DFT results

Formula & Symmetry & System & Theory & Volume [Å³ per atom] & lab value \\
\hline
zinc hexathiohypodiphosphate & C2/c & - & r2SCAN+rVV10 & 22.2 & - \\
SrPdO$_{3}$ & P6$_{3}$cm & - & r2SCAN+rVV10 & 13.4 & - \\
Li$_{24}$V$_{8}$O$_{31}$(O$_{2}$) & Cm & - & DFT-r2SCAN & 10.5 & - \\
Ca2Y3Ge3 & P63/mcm & - & DFT-r2SCAN & 25.9 & - \\
La$_{7}$C$_{54}$ & P-31m & - & r2SCAN+rVV10 & 11.2 & - \\
Ca$_{3}$In$_{2}$P$_{4}$ & Pnnm & - & DFT-r2SCAN & 23.9 & - \\
SrPb$_{2}$S$_{3}$ & Immm & - & r2SCAN+rVV10 & 26.6 & - \\
Zr2SiAsS2 & P-4m2 & - & DFT-r2SCAN & 17.6 & - \\
RhGeP & P2$_{1}$/c & - & DFT-r2SCAN & 15.7 & - \\
AgCu3Mo2Te8 & C2 & - & DFT-r2SCAN & 29.9 & - \\
Sc$_{3}$O & P6$_{3}$/mcm & - & DFT-r2SCAN & 18.3 & - \\
Mg$_{16}$TcAs$_{7}$N$_{24}$ & Pm & - & r2SCANh & 12.0 & - \\
Ca$_{8}$Sn$_{2}$Te$_{9}$ & R-3m & - & DFT-r2SCAN & 33.7 & - \\
LaZr$_{35}$ & P-6m2 & - & DFT-r2SCAN & 23.4 & - \\
Hf2Ti3N4 & P-3m1 & - & DFT-r2SCAN & 11.5 & - \\
NiBi & Cmcm & - & DFT (LDA) & 17.7 & - \\
Li$_{8}$TaNb$_{7}$O$_{24}$ & R3 & - & DFT-r2SCAN & 10.6 & - \\
MgTa2O6 & Pbcn & - & DFT-r2SCAN & 11.6 & MgTa2O6 (P42/mnm): volume = 11.38 Å³/atom (diffraction) \\
Sr$_{5}$O$_{4}$ & I4/m & - & DFT-r2SCAN & 20.2 & - \\
Sc$_{2}$GeS$_{4}$ & Ima2 & - & DFT-r2SCAN & 21.4 & - \\
AgSnBr3 & R3c & - & r2SCAN+rVV10 & 31.1 & - \\
Ti9Ni7Ge8 & Pm & - & DFT-r2SCAN & 14.1 & - \\
1T-niobium(IV) sulfide & P-3m1 & treated as non-magnetic & r2SCAN+rVV10 & 19.4 & - \\
Co$_{15}$IrPt$_{56}$ & P-31m & - & DFT-r2SCAN & 14.6 & - \\
RbCoSe2 & C2/c & - & r2SCAN+rVV10 & 28.1 & - \\
Ca$_{3}$MgTe$_{4}$ & P-3m1 & - & r2SCAN+rVV10 & 30.6 & - \\
hexagonal PbZr$_{2}$N & P6$_{3}$/mmc & - & DFT-r2SCAN & 17.9 & - \\
NdCoSi & P4/nmm & - & DFT-r2SCAN & 19.5 & - \\
vanadium(II) oxide & Cmcm & - & r2SCAN+U & 10.0 & VO (Fm-3m): volume = 8.74 Å³/atom (diffraction) \\
Ca$_{2}$MgTe$_{3}$ & C2/m & - & r2SCAN+rVV10 & 30.0 & - \\
YRu$_{2}$As$_{2}$ & I4/mmm & - & DFT-r2SCAN & 17.5 & - \\
Bi$_{4}$Ge$_{5}$O$_{14}$(BO$_{3}$)F & Pm & - & r2SCANh & 14.6 & - \\